crystal; space group; system; theory; enthalpy of formation [eV atom⁻¹]; measured
MnSiF6; R-3; -; r²SCAN+U; -3.29; -
orthorhombic CsI3Ra; Cmcm; -; r²SCAN+rVV10; -1.90; -
monoclinic Rb2WS4 (rubidium tetrathiotungstate); P21/m; -; r²SCAN; -1.17; -
monoclinic MgIn2Se4 (magnesium indium selenide); P21/m; -; r²SCAN+rVV10; -0.89; -
trigonal RhSe2 (rhodium diselenide); P-3m1; -; r²SCAN; -0.44; -
monoclinic GaNa5Se4; P21/m; -; GGA-PBE; -1.01; -
hexagonal F6HfTl2; P-62m; -; HSE; -2.97; -
orthorhombic ordered KLi2Sb0.5As0.5; Pmm2; -; r²SCAN; -0.70; -
MnP-type ferrous sulfide; -; -; r²SCAN+rVV10; -0.50; FeS (α, iron-rich pyrrhotite): formation enthalpy = -100 kJ/mol
rhombohedral CuNb7Ti2; R-3m; -; r²SCAN; 0.03; -
orthorhombic CuFe2S4Tl; Fmm2; -; HSE06+D3; -0.49; -
tetragonal Al4Fe5Mn; P4/m; -; GGA-PBEsol; -0.26; -
tetragonal FeLaO4; I41/amd; -; GGA-PBE; -2.12; -
rhombohedral F6KRb2Y; R3; -; r²SCAN; -3.56; -
monoclinic AgGaI6Rb2; P21/c; -; r²SCAN+rVV10; -0.92; -
orthorhombic B2MnV3; Amm2; no spin; r²SCAN; -0.60; -
monoclinic O8Re3; P2/m; no spin; GGA-PBE; -1.55; -
orthorhombic AgBrCl4; Pccm; -; GGA-PBE; -0.18; -
KFeHgAs; P4/nmm; -; r²SCAN; -0.34; -
orthorhombic Cr2H2O9Sr7; Immm; -; r²SCAN+U+rVV10; -2.60; -
anticotunnite lithium sulphide; -; -; GGA-PBE; -1.30; Li2S (Fm-3m): formation enthalpy = -441.4 kJ/mol (298 K)
hexagonal I4TlY; P-62m; -; r²SCAN; -1.35; -
NbCo2Pd; I4/mmm; -; r²SCAN; -0.06; -
PClF2; P-1; -; r²SCAN+D4; -1.92; -
trigonal LiSbSe3Sn; P3m1; -; r²SCAN+rVV10; -0.61; -
RhTe3; P21/c; -; r²SCAN+rVV10; -0.34; -
monoclinic F6H6Na2O; P21/c; -; HSE06+D3; -1.93; -
tetragonal Ge2La2MnRu; P4/nmm; -; r²SCAN; -0.70; -
rhombohedral HfO3Sn; R3m; -; r²SCAN; -2.70; -
cubic CoNi3O4; Pm-3m; -; r²SCAN; -1.14; -
monoclinic CoNaNi3O5; P2/m; -; r²SCAN; -1.28; -
orthorhombic Rb2Se3; Cmc21; -; GGA-PBE; -0.81; -